Calculated properties

| compound | symmetry | case | measured | functional | remark | result |
|---|---|---|---|---|---|---|
| intermetallic Au2CuInBi | P3m1 | - | - | PET-OMAD-S (machine-learned potential) | - | Hill-averaged shear modulus GH 9.99 GPa; polycrystalline Young's modulus (Hill) 28.87 GPa; C11 114.3 GPa; C12 92.27 GPa; C13 72.00 GPa; C33 105.0 GPa |
| AuCu3-type ScIn3 | Pm-3m | - | - | PW91 | - | Hill-averaged shear modulus GH 20.84 GPa; polycrystalline Young's modulus (Hill) 55.59 GPa; C11 85.77 GPa; C12 40.62 GPa; C44 19.76 GPa; isotropic Poisson ratio (VRH) 0.334 |
| ordered GeSe0.25Te0.75 | P4/mmm | - | - | MACE-MPA-0 (machine-learned potential) | - | Hill-averaged shear modulus GH 31.45 GPa; polycrystalline Young's modulus (Hill) 78.43 GPa; C11 92.70 GPa; C12 56.30 GPa; C13 5.77 GPa; C33 143.9 GPa |
| AlB2-type WB2 | P6/mmm | - | - | PET-OMAD-S (machine-learned potential) | - | Hill-averaged shear modulus GH 147.1 GPa; polycrystalline Young's modulus (Hill) 380.4 GPa; C11 573.6 GPa; C12 150.2 GPa; C13 236.7 GPa; C33 384.7 GPa |
| In2GaSb3 (indium gallium antimonide) | I-4m2 | - | - | PBE+D3(BJ) | doubtful | Hill-averaged shear modulus GH 20.85 GPa; polycrystalline Young's modulus (Hill) 53.94 GPa; C11 74.31 GPa; C12 22.18 GPa; C13 33.90 GPa; C33 63.17 GPa |
| Mg4Zn3O7 (magnesium zinc oxide) | Cm | - | - | rigid-ion Morse (force field) | - | Hill-averaged shear modulus GH 105.8 GPa; polycrystalline Young's modulus (Hill) 264.6 GPa; isotropic Poisson ratio (VRH) 0.251; polycrystalline longitudinal elastic wave velocity vl 7.852 km s⁻¹; polycrystalline transverse sound velocity 4.528 km s⁻¹; θD from elastic constants 711.2 K |
| rock-salt GeS | - | - | - | DFT-PBEsol | - | Hill-averaged shear modulus GH 54.10 GPa; polycrystalline Young's modulus (Hill) 129.9 GPa; C11 199.9 GPa; C12 8.45 GPa; C44 36.20 GPa; isotropic Poisson ratio (VRH) 0.200 |
| intermetallic IrAgCu | P3m1 | - | - | PET-OMat-S (machine-learned potential) | - | Hill-averaged shear modulus GH 64.97 GPa; polycrystalline Young's modulus (Hill) 173.4 GPa; C11 321.5 GPa; C12 137.4 GPa; C13 101.3 GPa; C33 262.7 GPa |
| wurtzite InAs | P63mc | - | InAs (F-43m): shear modulus = 28 GPa, Young's modulus = 74 GPa | CHGNet 0.3.0 (machine-learned potential) | - | Hill-averaged shear modulus GH 5.17 GPa; polycrystalline Young's modulus (Hill) 14.74 GPa; C11 40.58 GPa; C12 29.83 GPa; C13 27.11 GPa; C33 45.66 GPa |
| TiAs (titanium arsenide) | Fm-3m | at the lattice parameters of ZrAs | - | PET-MAD-S 1.6 (machine-learned potential) | - | Hill-averaged shear modulus GH 49.93 GPa; polycrystalline Young's modulus (Hill) 116.2 GPa; C11 129.6 GPa; C12 21.52 GPa; C44 47.37 GPa |
| ZrSi5N8 | I-4 | - | - | GFN1-xTB (tight binding) | doubtful: the cell is unstable against strain in DFT | Hill-averaged shear modulus GH 59.33 GPa; polycrystalline Young's modulus (Hill) 161.5 GPa; C11 249.4 GPa; C12 183.9 GPa; C13 160.9 GPa; C33 241.9 GPa |
| zincblende MgTe | - | - | - | PET-OMat-S (machine-learned potential) | - | Hill-averaged shear modulus GH 8.59 GPa; polycrystalline Young's modulus (Hill) 23.51 GPa; C11 36.08 GPa; C12 26.84 GPa; C44 12.99 GPa; isotropic Poisson ratio (VRH) 0.369 |
| GaPO4 | I-4 | - | - | DFT-PBEsol | - | Hill-averaged shear modulus GH 19.05 GPa; polycrystalline Young's modulus (Hill) 45.50 GPa; C11 56.80 GPa; C12 -9.29 GPa; C13 21.20 GPa |
| ordered In0.5Ga0.5N | P3m1 | - | - | PET-OMat-S (machine-learned potential) | - | Hill-averaged shear modulus GH 72.34 GPa; polycrystalline Young's modulus (Hill) 184.4 GPa; C11 234.5 GPa; C12 88.29 GPa; C13 74.96 GPa; C33 283.6 GPa |
| BaPbHf2O6 (barium lead hafnium oxide) | Pmm2 | - | - | SevenNet-0 (machine-learned potential) | - | Hill-averaged shear modulus GH 75.87 GPa; polycrystalline Young's modulus (Hill) 194.1 GPa; isotropic Poisson ratio (VRH) 0.279; polycrystalline longitudinal elastic wave velocity vl 5.246 km s⁻¹; polycrystalline transverse sound velocity 2.905 km s⁻¹; θD from elastic constants 393.1 K |
| YInO3 (yttrium indium oxide) | R32 | - | - | DFT-PBE | - | Hill-averaged shear modulus GH 57.15 GPa; polycrystalline Young's modulus (Hill) 151.3 GPa; C11 242.6 GPa; C12 123.2 GPa; C13 98.02 GPa |
| Fe3Ni | Pm-3m | on the lattice of Fe3Pd | - | EAM (force field) | - | Hill-averaged shear modulus GH 28.72 GPa; polycrystalline Young's modulus (Hill) 76.79 GPa; C11 94.17 GPa; C12 70.54 GPa; C44 51.28 GPa; isotropic Poisson ratio (VRH) 0.337 |
| In | P6/mmm | - | In (I4/mmm): Poisson's ratio = 0.45 (cast); In (tetragonal, I4/mmm): shear modulus = 3.8 GPa, Young's modulus = 10.5 GPa | PET-MAD-S 1.6 (machine-learned potential) | - | Hill-averaged shear modulus GH 6.34 GPa; polycrystalline Young's modulus (Hill) 18.03 GPa; isotropic Poisson ratio (VRH) 0.421 |
| Co4NbZrSi4 (cobalt niobium zirconium silicide) | C2/m | - | - | MACE-MPA-0 (machine-learned potential) | - | Hill-averaged shear modulus GH 116.6 GPa; polycrystalline Young's modulus (Hill) 295.9 GPa; isotropic Poisson ratio (VRH) 0.269; polycrystalline longitudinal elastic wave velocity vl 7.357 km s⁻¹; polycrystalline transverse sound velocity 4.138 km s⁻¹; θD from elastic constants 583.3 K |
| intermetallic IrCu3Al8 | C2 | - | - | SevenNet-0 (machine-learned potential) | - | Hill-averaged shear modulus GH 5.96 GPa; polycrystalline Young's modulus (Hill) 17.53 GPa |
| intermetallic AgCu2Al | R3m | - | - | EAM (force field) | - | Hill-averaged shear modulus GH 31.43 GPa; polycrystalline Young's modulus (Hill) 86.44 GPa; C11 166.6 GPa; C12 91.58 GPa; C13 85.49 GPa; C33 181.0 GPa |
| ZrSiO4 | F-43m | - | ZrSiO4 (phase not stated): shear modulus = 109 GPa (isotropic average); ZrSiO4 (zircon, I41/amd): Young's modulus = 210 GPa (ceramic, sintered, 5-15% porosity) | DFT-PBE | - | Hill-averaged shear modulus GH 20.60 GPa; polycrystalline Young's modulus (Hill) 57.94 GPa; C11 121.3 GPa; C12 94.32 GPa; C44 27.36 GPa |
| NaCl-type NaBr | - | - | shear modulus = 11 GPa (cubic, polycrystal, 293 K), Young's modulus = 29 GPa, Poisson's ratio = 0.27 (single crystal, 300 K, isotropic average of handbook single-crystal elastic constants), longitudinal speed of sound = 3.28 km/s (at 298 K), transverse speed of sound = 1.912 km/s (NaCl structure, polycrystal, derived from elastic constants and density, VRH average) | AM05 | - | Hill-averaged shear modulus GH 11.35 GPa; polycrystalline Young's modulus (Hill) 28.40 GPa; energy per atom referenced to the CsCl-type structure -141.0 meV/atom; isotropic Poisson ratio (VRH) 0.251; polycrystalline longitudinal elastic wave velocity vl 3.284 km s⁻¹; polycrystalline transverse sound velocity 1.894 km s⁻¹ |
| CdHg5S3Te3 | P3m1 | - | - | PET-OMAD-S (machine-learned potential) | - | Hill-averaged shear modulus GH 13.32 GPa; polycrystalline Young's modulus (Hill) 36.48 GPa; C11 63.76 GPa; C12 39.44 GPa; C13 32.89 GPa; C33 79.90 GPa |